First-principles data

formula; symmetry; system; experimental value; method; volume [Å³ per atom]
Mg₃O₄Zn; P3m1; -; -; PBE+D3(BJ); 11.9
ZrSnTe4; P-3m1; -; -; vdW-DF-C09; 30.7
Sn2Si5Ge; P3m1; -0.5% uniaxial strain along [11-20]; -; MACE-MPA-0 (machine-learned potential); 24.3
CrLaO₆Te; P3̄1c; -; -; PBE+U; 13.8
t-zirconium oxide; -; -; volume 11.16 Å³/atom (diffraction); r2SCAN+rVV10; 11.2
InGaN2; P3m1; -1.2% biaxial strain in the (0001) plane; -; GFN1-xTB (tight binding); 14.7
cubic tungstic oxide; -; -; WO3 (P21/c): volume 13.24 Å³/atom (diffraction); DFT-PBE; 14.1
Li₃Pd; Pm3̄m; -; Li3Pd (Fm-3m): volume 14.80 Å³/atom (diffraction); MACE-MPA-0 (machine-learned potential); 15.0
NaY3S3TeSe; P-6; -; -; PET-OMat-S (machine-learned potential); 38.8
Bi₂Ge₂Te₅; R3m; -; -; rev-vdW-DF2; 31.8
MoTa; Cmmm; -; -; DFT-PBE; 16.9
copper monoxide (CuO); P6₃mc; -; CuO (C2/c): volume 10.13 Å³/atom (diffraction); DFT (LDA); 10.8
Mo₄S₅SeTe₂; P3m1; at 2 GPa; -; r2SCAN+D3(BJ); 19.1
NaAgS; Pnma; at 8 GPa; -; PET-OMat-S+D3(BJ) (machine-learned potential); 16.5
Bi₃Pt₂; P6₃/mmc; -; -; DFT-PBEsol; 24.5
Cr2CN; R-3m; no spin; -; DFT-r2SCAN; 8.3
Ta5NbC6; P-6; at 1.5 GPa; -; MACE-MPA-0 (machine-learned potential); 12.2
CdO₃Zn₂; Cm; +1.5% uniaxial strain along [100]; -; PBE+D3; 13.6
N₂SbTh₂; I4/mmm; -3% biaxial strain in the (001) plane; unstrained N2SbTh2 (I4/mmm): volume 22.25 Å³/atom (diffraction); DFT-r2SCAN; 22.0
AlPt₃; Pm3̄m; -; -; PET-MAD-S 1.6 (machine-learned potential); 14.8
sodium ferrite (NaFeO₂); C2/m; +2.4% biaxial strain in the (100) plane; unstrained NaFeO2 (Pna21): volume 13.60 Å³/atom (diffraction); DFT-PBE; 11.2
NbPtSe₄; P2/m; at 2 GPa; -; PBE+D3(BJ); 20.4
AlGa₂P₂Sb; Imm2; -; -; CHGNet 0.3.0 (machine-learned potential); 23.2
Sb₂SeTe; P3m1; -; -; r2SCAN+rVV10; 30.1